Computed values

formula	space group	case	measured	theory	remark	result
orthorhombic ordered Ba₀.₅Sr₀.₅Ti₀.₅Zr₀.₅O₃	Pmmm	-	-	PBEsol	-	calculated E_g 2.3 eV
orthorhombic ordered Mg₀.₂₅Hg₀.₅Zn₀.₂₅O	Pmmm	-	-	r²SCAN	-	ρ_calc 9.189 g cm⁻³; mean nearest-neighbour (NN) spacing 2.308 Å; lattice parameter a 3.299 Å; b-axis lattice constant 4.617 Å; unit-cell parameter c 6.583 Å; average distance from the Hg site to its 6 nearest neighbors 2.323 Å
spinel Y₂CdS₄	-	+0.5% isotropic strain within the (001) plane	-	LDA	-	hole effective mass (harmonic mean over directions) 0.559 m0; strain energy E_s 0.208 meV per atom; avg. in-plane stress (+ = tension) 0.296 GPa
tetragonal PbSnSe₂	P4/mmm	-	-	LDA	doubtful	shear modulus (VRH average) 35.34 GPa; VRH Young's modulus 88.40 GPa; elastic modulus C11 103.9 GPa; elastic modulus C12 61.45 GPa; elastic modulus C13 11.31 GPa; elastic modulus C33 156.2 GPa
tetragonal Fe₃Pt₂Co₃	P4̄m2	-1% isotropic strain within the (001) plane	-	PBE	-	magnetization M 1.8 μB/atom
tetragonal ordered In₀.₅Ga₀.₅P₀.₅As₀.₅	P4̄m2	+0.75% isotropic strain within the (001) plane	-	PBEsol	-	lattice strain Δd/d_0 of the (001) planes -0.754 %
rhombohedral ordered Ge₀.₄Si₀.₆	R3m	+2.4% biaxial (0001) strain at constant perpendicular cell length	-	Tersoff (force field)	-	strain energy E_s 16.00 meV per atom; avg. in-plane stress (+ = tension) 4.825 GPa
Ga3Al2N5	I-4m2	+2% uniaxial strain along [100], other dimensions held	Al0.4Ga0.6N (alloy, wurtzite, P63mc): band gap 4.22 eV (film, 295 K, optical transmission)	PBE	-	calculated E_g^dir 2.109 eV
orthorhombic Zn₃S₂Se	C222	-2.4% strain applied along the [010] axis	-	PW91	-	calculated E_g^dir 1.096 eV
tetragonal Ba₂AuInCl₈	P4mm	-	-	PBE+D4	-	DOS within ~0.4 eV of E_F 0.116 states/eV per atom
monoclinic Au₃CuSn₄	P2/m	-3% strain applied along the [001] axis	-	PBEsol	-	DOS within ~0.2 eV of E_F 0.327 states/eV per atom; strain energy E_s 3.027 meV per atom; uniaxial stress (tension positive) -1.650 GPa
tetragonal GeSi₅	I4̄m2	-2.25% isotropic strain within the (001) plane	-	Tersoff (force field)	-	lowest Γ-point phonon frequency excluding acoustic modes (imaginary reported as negative) 168.3 cm^-1
tetragonal BaSnZr₂O₆	P4/mmm	-	-	r²SCAN	doubtful: it includes the strain energy of another functional's geometry	ΔE_f -3.1 eV per atom
ordered Sn₀.₅Ge₀.₅Se₁.₂₅S₀.₇₅	-	sheet	-	PBE	-	hole effective mass (harmonic mean over directions) 0.351 m0
Mg2SSe	P3m1	-	-	HSE06	-	calculated E_g 3.9 eV
HfSnSe₄	-	sheet, +1% in-plane biaxial strain	-	CHGNet 0.3.0 (machine-learned potential)	-	strain energy E_s 0.622 meV per atom; avg. in-plane σ_2D (tension > 0) 0.237 N/m